Computed values

NaAsN2 in I-42d
functional: r2SCAN+rVV10
bulk modulus: 104 GPa

Sr2CaSn6N6 in R-3
functional: DFT-r2SCAN
bulk modulus: 36 GPa

PdV4O9 in P4/n
functional: r2SCAN+U
bulk modulus: 148 GPa

ullmannite-type BiIrSe
functional: DFT-r2SCAN
bulk modulus: 128 GPa

TiVB2 in Amm2
functional: DFT-PBEsol
bulk modulus: 250 GPa

CuNOF4 in C2/m
functional: r2SCAN+rVV10
bulk modulus: 45 GPa

WC-type CrC in P-6m2
functional: DFT-r2SCAN
bulk modulus: 362 GPa

GeSe in P3m1
functional: r2SCAN+D4
bulk modulus: 23 GPa
observed: GeSe (Pnma): bulk modulus 37.9 GPa

Ag3In4AsS6 in R3
functional: DFT-r2SCAN
bulk modulus: 58 GPa

Fe3ScO6 in Ia-3
functional: DFT-r2SCAN
bulk modulus: 197 GPa

half-Heusler TiCoAs
functional: DFT-r2SCAN
bulk modulus: 177 GPa

ordered CdSe0.25S0.75 in I-42m
functional: r2SCAN+rVV10
bulk modulus: 61 GPa

AgNiAuO4 in P2/m
functional: DFT-r2SCAN
bulk modulus: 61 GPa

Zr7I6Br8 in R3
functional: DFT-r2SCAN
bulk modulus: 20 GPa

WONI in Pnma
functional: r2SCAN+rVV10
bulk modulus: 46 GPa

ordered Hf0.75Ti0.25N in I4/mmm
functional: DFT-PBEsol
bulk modulus: 284 GPa